TiFeCoNi (#25) by MACE-MPA-0 (machine-learned potential) → mean atomic volume 12.3 Å3/atom
HfSnSSe3 (#156), under an applied pressure of 1.5 GPa by DFT-LDA → mean atomic volume 22.3 Å3/atom
MoSeTe (#164) by rVV10 → mean atomic volume 23.9 Å3/atom
RhSn (#198), under uniaxial strain of -0.5% in the [110] direction by DFT-LDA → mean atomic volume 16.5 Å3/atom [measured: unstrained RhSn (P213): volume 16.92 Å³/atom (diffraction)]
PtNi3Si4 (Pm), -1% biaxial strain in the (100) plane by GGA-PBE → mean atomic volume 12.9 Å3/atom
Ti5CN4 (#166), biaxially strained by -2% in the (11-20) plane by GGA-PBEsol → mean atomic volume 9.2 Å3/atom
ordered Sn0.25Ge0.5Si0.25 (#8) by GGA-PBE → mean atomic volume 25.8 Å3/atom
Ta2MoCd (#225) by r²SCAN → mean atomic volume 17.7 Å3/atom
rutile tungsten(IV) oxide by GGA-PBE → mean atomic volume 11.3 Å3/atom [measured: WO2 (P21/c): volume 11.09 Å³/atom (diffraction)]
Ba2FeMoSe6 (#87) by MACE-MPA-0 (machine-learned potential) → mean atomic volume 26.1 Å3/atom
Pd (Fm-3m) by DFT-LDA → mean atomic volume 14.2 Å3/atom [measured: volume 14.75 Å³/atom (diffraction)]
ordered Si2.5Ge0.5N4 (#6), biaxially strained by +1.5% in the (001) plane by SevenNet-l3i5+D3(BJ) (machine-learned potential) → mean atomic volume 10.9 Å3/atom